Compound; Space group; System; Method; Remark; Result; experiment
TaCSi; P3₂12; -; r2SCAN; -; formation energy 0.44 eV/atom; -
NiRu2Co; P-6m2; on the lattice of MoRu2Co; PBEsol; -; "mean distance to the nearest neighbour 2.597 Å; mean distance from the Ni site to its 12 nearest neighbours 2.669 Å"; -
ordered Cd₀.₅Zn₀.₅S; P3m1; +1% strain applied along the [0001] axis; Stillinger-Weber (force field); -; volume 22.3 Å³/atom; -
Mn2HfSnO6; R3; -; PBE; -; "density 6.894 g/cm³; mean distance to the nearest neighbour 2.071 Å; lattice constant a 5.402 Å; lattice constant c 14.38 Å; mean distance from the Hf site to its 6 nearest neighbours 2.103 Å"; -
intermetallic TaAl; P4/mmm; -; r2SCAN; without LO-TO splitting; highest zone-center phonon frequency 311 cm-1; -
ThGeSe; I4/mmm; -1.2% strain applied along the [100] axis; PET-OMat-S (machine-learned potential); -; "energy relative to the unstrained cell 1.528 meV/atom; uniaxial stress, positive in tension -1.667 GPa"; -
3C-SiC; F-43m; -; PET-OMat-S (machine-learned potential); -; energy relative to the P63mc structure -3.58 meV/atom; -
Al₃SbAs₂; P3m1; under +2.25% shear between [11-20] and [1-100]; PBEsol; -; "energy relative to the unstrained cell 1.504 meV/atom; shear stress 0.859 GPa"; -
cubic SrVO₃; Pm-3m; (111)-plane biaxial strain: +0.5%; PBE; -; "density of states within about 0.2 eV of the Fermi level 0.313 states/eV per atom; largest spin moment on one atom 0.000 μB"; -
Sb3InO4Se2; Amm2; -; PBEsol; -; "lattice constant a 5.239 Å; lattice constant b 5.240 Å; lattice constant c 12.07 Å; density 7.039 g/cm³; mean distance to the nearest neighbour 2.340 Å; shortest distance from O to its first shell of neighbours 2.141 Å"; -
manganese nickel zinc telluride (MnNiZn₂Te₄); Pmm2; (001)-plane biaxial strain: +1%; PBEsol; doubtful: the k-mesh, or the interpolation on it, may be too coarse; net magnetic moment 0.41 μB/atom; -
Ba2OCl2; Cmmm; -; HSE06@PBE; -; calculated band gap 4.51 eV; -
CsCl-type LaZn; Pm-3m; -; r2SCAN; -; volume 26.4 Å³/atom; volume 26.37 Å³/atom (diffraction)
Ge₂Sb₂S₅; Cm; uniaxial strain ∥ [001]: +1.6%, transverse dimensions constant; PBEsol; doubtful: the gap is so narrow that the bands may be crossed or inverted; calculated band gap 0.06 eV; -
ordered Sc₀.₅Al₀.₅N; P-3m1; -; HSEsol; -; calculated band gap 1.26 eV; -
ordered Sc₀.₄In₀.₂Al₀.₄N; R-3m; -; PET-MAD-S 1.6 (machine-learned potential); -; bulk modulus 221 GPa; -